r2SCAN meta-GGA run on In₂GaAsSb₂ (P-4m2), at p = 4 GPa finished: a = 4.332 angstrom, c = 18.41 angstrom, theoretical density = 5.940 g/cm³, average nearest-neighbor distance = 2.621 angstrom, shortest center-to-vertex distance in the Ga coordination polyhedron = 2.609 angstrom, d_max from Ga to its first coordination shell = 2.616 angstrom
r2SCAN meta-GGA run on TlGa3Al2P6 (P3m1) finished: a = 3.909 angstrom, c = 19.43 angstrom, theoretical density = 4.219 g/cm³, average nearest-neighbor distance = 2.384 angstrom
r2SCAN meta-GGA run on ZnSnBi2 (I-42d) finished: a = 6.505 angstrom, c = 13.12 angstrom, theoretical density = 7.203 g/cm³, average nearest-neighbor distance = 2.777 angstrom, shortest center-to-vertex distance in the Zn coordination polyhedron = 2.726 angstrom, d_max from Zn to its first coordination shell = 2.726 angstrom
r2SCAN meta-GGA run on CuBiS₂ (Pnma), -0.8% [001] uniaxial strain finished: a = 6.235 angstrom, lattice parameter b = 3.925 angstrom, c = 14.34 angstrom, theoretical density = 6.370 g/cm³, average nearest-neighbor distance = 2.367 angstrom, shortest center-to-vertex distance in the Bi coordination polyhedron = 2.569 angstrom [lab value: CuBiS2 (Pnma): a = 6.134, b = 3.911, c = 14.548 Å (diffraction, on the paper's own axes); unstrained CuBiS2 (emplectite, Pnma): density 6.38 g/cm³ (298 K, specific gravity)]
HSE06 hybrid DFT run on Te (tellurium) (R-3), at p = 1.5 GPa finished: a = 12.19 angstrom, c = 4.691 angstrom, theoretical density = 6.317 g/cm³, average nearest-neighbor distance = 2.804 angstrom, shortest center-to-vertex distance in the Te coordination polyhedron = 2.804 angstrom, d_max from Te to its first coordination shell = 3.461 angstrom [lab value: Te (hexagonal-rhombohedral, metallic, P3121) at ambient pressure: density 6.24 g/cm³]
DFT (PBEsol) run on MgLaPtGe₂ (I-4m2) finished: a = 4.211 angstrom, c = 11.04 angstrom, theoretical density = 8.541 g/cm³, average nearest-neighbor distance = 2.677 angstrom
HSE06 hybrid DFT run on AcCuF₆ (C2/m) finished: a = 6.175 angstrom, lattice parameter b = 7.166 angstrom, c = 4.728 angstrom, theoretical density = 6.593 g/cm³, average nearest-neighbor distance = 1.973 angstrom, β angle of the conventional unit cell = 103.1 degrees
DFT (PBEsol) run on TaPt (P4/mmm) finished: a = 2.790 angstrom, c = 4.078 angstrom, theoretical density = 19.67 g/cm³, average nearest-neighbor distance = 2.790 angstrom
r2SCAN meta-GGA run on BaRh₃B₂ (P6/mmm), under biaxial strain of -1% in the (0001) plane finished: a = 5.685 angstrom, c = 2.974 angstrom, theoretical density = 9.328 g/cm³, average nearest-neighbor distance = 2.341 angstrom, shortest center-to-vertex distance in the Rh coordination polyhedron = 2.215 angstrom, d_max from Rh to its first coordination shell = 2.215 angstrom
r2SCAN meta-GGA run on ordered Ga₀.₂₅Al₀.₇₅N (R3m), under biaxial strain of +2% in the (0001) plane finished: a = 3.175 angstrom, c = 30.29 angstrom, theoretical density = 3.894 g/cm³, average nearest-neighbor distance = 1.904 angstrom, shortest center-to-vertex distance in the Ga coordination polyhedron = 1.951 angstrom, d_max from Ga to its first coordination shell = 1.965 angstrom
r²SCAN+D3(BJ) run on VF₂Cl₂ (P2/c), at p = 6 GPa finished: a = 4.571 angstrom, c = 4.698 angstrom, theoretical density = 3.454 g/cm³, average nearest-neighbor distance = 1.966 angstrom, ΔV/V0 = -20.46 %
r²SCAN+D3(BJ) run on Sn₂GeSSe₅ (P3m1) finished: a = 3.725 angstrom, c = 18.40 angstrom, theoretical density = 5.535 g/cm³, average nearest-neighbor distance = 2.637 angstrom, shortest center-to-vertex distance in the Sn coordination polyhedron = 2.682 angstrom, d_max from Sn to its first coordination shell = 2.685 angstrom
r2SCAN meta-GGA run on AlBP₂ (Pmn2₁) finished: a = 3.470 angstrom, lattice parameter b = 6.316 angstrom, c = 5.733 angstrom, theoretical density = 2.636 g/cm³, average nearest-neighbor distance = 2.075 angstrom, shortest center-to-vertex distance in the P coordination polyhedron = 1.974 angstrom
r2SCAN meta-GGA run on Cd₂HgZn₃Te₆ (P3m1) finished: a = 4.471 angstrom, c = 22.08 angstrom, theoretical density = 6.025 g/cm³, average nearest-neighbor distance = 2.707 angstrom
r2SCAN meta-GGA run on V₃Zn₆Al₂Ga (C2/m) finished: a = 9.392 angstrom, lattice parameter b = 5.325 angstrom, c = 6.585 angstrom, theoretical density = 6.747 g/cm³, average nearest-neighbor distance = 2.655 angstrom, β angle of the conventional unit cell = 91.48 degrees
r2SCAN meta-GGA run on B1 yttrium antimonide finished: a = 6.209 angstrom, theoretical density = 5.845 g/cm³, average nearest-neighbor distance = 3.105 angstrom, Sb–neighbour distance averaged over the 6 closest atoms = 3.105 angstrom [lab value: a = 6.163 Å (rock salt, powder XRD refinement), density 5.97 g/cm³ (298 K)]
r2SCAN meta-GGA run on Ba2ZnTe2F2 (P-4m2) finished: a = 4.438 angstrom, c = 9.535 angstrom, theoretical density = 5.598 g/cm³, average nearest-neighbor distance = 2.676 angstrom, shortest center-to-vertex distance in the Te coordination polyhedron = 2.698 angstrom, d_max from Te to its first coordination shell = 2.698 angstrom
r2SCAN meta-GGA run on ordered Ga₂SnTe₀.₅S₀.₅ (I-4) finished: a = 6.014 angstrom, c = 12.12 angstrom, theoretical density = 5.121 g/cm³, average nearest-neighbor distance = 2.548 angstrom
r²SCAN+D3(BJ) run on ZrMo₂O₈ (zirconium molybdate) (P-3m1) finished: a = 5.892 angstrom, theoretical density = 3.914 g/cm³, average nearest-neighbor distance = 1.781 angstrom [lab value: ZrMo2O8 (monoclinic, C2/c): density 4.771 g/cm³ (powder, X-ray density, X-ray diffraction)]
r2SCAN meta-GGA run on La₃In₂ (Immm), under biaxial strain of -2.4% in the (010) plane finished: a = 5.200 angstrom, lattice parameter b = 7.574 angstrom, c = 7.930 angstrom, theoretical density = 6.873 g/cm³, average nearest-neighbor distance = 3.134 angstrom, shortest center-to-vertex distance in the In coordination polyhedron = 2.973 angstrom
r2SCAN meta-GGA run on Pb2Sn2SSe3 (Pmm2), +1.5% uniaxial strain along [010] finished: a = 4.248 angstrom, lattice parameter b = 6.175 angstrom, c = 8.647 angstrom, theoretical density = 6.741 g/cm³, average nearest-neighbor distance = 2.908 angstrom, shortest center-to-vertex distance in the Se coordination polyhedron = 2.922 angstrom
r2SCAN meta-GGA run on alpha-tin(II) sulfide (Pnma), under biaxial strain of -1.5% in the (001) plane finished: a = 11.18 angstrom, lattice parameter b = 3.896 angstrom, c = 4.649 angstrom, theoretical density = 4.948 g/cm³, average nearest-neighbor distance = 2.626 angstrom, shortest center-to-vertex distance in the Sn coordination polyhedron = 2.626 angstrom [lab value: SnS (orthorhombic layered, Pnma): a = 3.98, b = 4.33, c = 11.18 Å (on the paper's own axes); unstrained SnS (Pnma): density 5.08 g/cm³ (288 to 298 K)]
r2SCAN meta-GGA run on Pd₂NiSn₄ (R-3m) finished: a = 4.215 angstrom, c = 27.61 angstrom, theoretical density = 8.753 g/cm³, average nearest-neighbor distance = 2.640 angstrom
r2SCAN meta-GGA run on V2Pt3Zn (P4/mmm), -0.75% uniaxial strain along [001] finished: a = 2.734 angstrom, c = 11.25 angstrom, theoretical density = 14.85 g/cm³, average nearest-neighbor distance = 2.677 angstrom, shortest center-to-vertex distance in the Pt coordination polyhedron = 2.660 angstrom, d_max from Pt to its first coordination shell = 2.734 angstrom